Calculated properties

| formula | space group | case | method | remark | result | experimental value |
|---|---|---|---|---|---|---|
| ZrB12 | Fm-3m | - | DFT-r2SCAN | - | average volume per atom 8 Å³/atom | volume 7.81 Å³/atom (140 K, diffraction) |
| LiMgPdSn | F-43m | - | DFT-PBE | - | average volume per atom 17 Å³/atom | volume 16.54 Å³/atom (diffraction) |
| KBaNb2Se6 | Cm | - | r2SCAN+rVV10 | - | theoretical energy gap 0.0 eV | - |
| LiSc2Ir | Fm-3m | - | DFT-r2SCAN | - | average volume per atom 17 Å³/atom | - |
| BeGaAsTe | R3m | - | DFT-r2SCAN | - | formation enthalpy -0.4 eV atom⁻¹ | - |
| LiInSi2Se6 | Cc | - | r2SCAN+rVV10 | - | average volume per atom 26 Å³/atom | - |
| Ti2GaC MAX phase | P63/mmc | compare: mixture | DFT-PBE | - | DFT-PBE atomic volume 13.80 Å³/atom; PBE formation energy -0.772 eV atom⁻¹ | - |
| LiVO2 | Cmcm | - | r2SCAN+U | - | formation enthalpy -2.4 eV atom⁻¹ | - |
| LaNd3Ge2S2 | I4/mmm | - | r2SCAN+rVV10 | 4f moments left out | total magnetic moment per atom 0.0 Bohr magnetons per atom | - |
| carbonyl sulfide (COS) | R3m | - | r2SCAN+D4 | - | total magnetic moment per atom 0.0 Bohr magnetons per atom | - |
| CaPd2Br6 | P-31c | - | DFT-r2SCAN | - | formation enthalpy -0.9 eV atom⁻¹ | - |
| Sr2Lu4Hg3O11 | R-3m | - | DFT-r2SCAN | - | average volume per atom 16 Å³/atom | - |
| MnMo2O7 | R-3 | - | DFT-r2SCAN | - | maximum atomic magnetic moment μ_max 4.08 Bohr magnetons; magnetisation μ_0M 0.00 T; energy of the lowest non-ferromagnetic order relative to the ferromagnetic state -10 meV per magnetic atom | - |
| Ta4Co5As5 | I-4 | - | r2SCAN with spin-orbit coupling | - | valence-band-edge spin splitting calculated with r²SCAN 1 meV; r²SCAN spin-splitting energy ΔE at the CBM 27 meV; r2SCAN Rashba coefficient α_R at the CBM 0.19 eV Å; single-axis share of the spin texture at the conduction band minimum in r²SCAN 93 %; r2SCAN overall share of conduction-band-edge spins along a single axis 46 % | - |
| Fe4O(BO3)3 | P1 | - | r2SCAN+U | - | D_calc 3.49 g/cm3 | - |
| GdCBr | C2/m | - | r2SCAN+rVV10 | - | maximum atomic magnetic moment μ_max 6.90 Bohr magnetons; magnetisation μ_0M 0.00 T; absolute spin polarisation at the Fermi level 0.0 %; energy of the lowest non-ferromagnetic order relative to the ferromagnetic state -13 meV per magnetic atom | - |